Task: estimate the PBEsol result for HfK2H6 (P-62m).
Answer: atomic volume 12.2 A^3/atom

Task: estimate the HSE06 result for Sn3ZrO8 (I-42m).
Answer: atomic volume 11.4 A^3/atom

Q: What does PBEsol give for In3HfTi12 (Imm2)?
A: The atomic volume is 17.6 A^3/atom.

Q: What does PBEsol give for CoV7 (I4/mmm)?
A: The atomic volume is 12.4 A^3/atom.

Task: estimate the r2SCAN result for La2Ir (P-3m1).
Answer: atomic volume 35.6 A^3/atom

Q: What does SevenNet-0+D3(BJ) (machine-learned potential) give for LaSb2O4Cl (P4/mmm)?
A: The atomic volume is 16.4 A^3/atom.

Q: What does HISS give for Nb8NiPt3 (I4mm)?
A: The atomic volume is 16.6 A^3/atom.

Task: estimate the HSE03+SOC result for Zr4Ta2C5 (C2/m).
Answer: atomic volume 13.3 A^3/atom

Task: estimate the MEAM (force field) result for CoFe3Mn (Imm2).
Answer: atomic volume 11.7 A^3/atom

Task: estimate the BLYP result for Al3NiPt2TiHf2 (Amm2).
Answer: atomic volume 17.1 A^3/atom

Q: What does HSE06 give for Cu2LiKCl4 (I222)?
A: The atomic volume is 25.2 A^3/atom.

Q: What does MACE-MPA-0 (machine-learned potential) give for Sn3GaTi2 (Pm)?
A: The atomic volume is 19.6 A^3/atom.

Experimentally, V3Se4 (C2/m) has a volume of 18.24 Å³/atom (diffraction).
Task: estimate the r2SCAN result for V3Se4 (P63/m).
Answer: atomic volume 19.0 A^3/atom

Q: What does HSE06 give for BaCaSr2Zn2Bi4 (Cm)?
A: The atomic volume is 34.2 A^3/atom.

Q: What does r2SCAN give for Nb2HfCN2 (I4mm)?
A: The atomic volume is 11.3 A^3/atom.

Q: What does HSE06 give for CoSrAsO6 (P312)?
A: The atomic volume is 12.3 A^3/atom.

Task: estimate the PBEsol result for AlNiIrZr (F-43m).
Answer: atomic volume 14.9 A^3/atom

Q: What does PBEsol give for SnSiC4N8 (P-43m)?
A: The atomic volume is 24.4 A^3/atom.

Task: estimate the SevenNet-0 (machine-learned potential) result for ZnCd4Se4Te (C2).
Answer: atomic volume 29.7 A^3/atom

Task: estimate the PET-OMat-S (machine-learned potential) result for Fe3Pt2Ni (P4/mmm).
Answer: atomic volume 12.8 A^3/atom

Q: What does r2SCAN+D3(BJ) give for GaInTeS (Pm)?
A: The atomic volume is 28.4 A^3/atom.

Task: estimate the PBEsol result for NiGeP3 (Cc).
Answer: atomic volume 15.7 A^3/atom

Q: What does PBEsol give for CaLa2YIn8 (R3m)?
A: The atomic volume is 25.8 A^3/atom.

Task: estimate the SevenNet-0 (machine-learned potential) result for Ti3InN (R-3m).
Answer: atomic volume 14.8 A^3/atom